Na2CuP (Cmcm): calculated and measured properties

Volume. Calculations give 19.24 Å³/atom with DFT-PBEsol, 19.11 Å³/atom with r2SCAN+rVV10, 19.75 Å³/atom with DFT-HSE06, 19.41 Å³/atom with optB86b-vdW, 19.48 Å³/atom with rev-vdW-DF2, 19.39 Å³/atom with DFT-r2SCAN, 19.25 Å³/atom with HSEsol, 19.81 Å³/atom with PET-OMat-S (machine-learned potential), 19.96 Å³/atom with DFT-PBE and 19.3 Å³/atom with PET-MAD-S 1.6 (machine-learned potential). Experiment gives 20.05 Å³/atom (diffraction).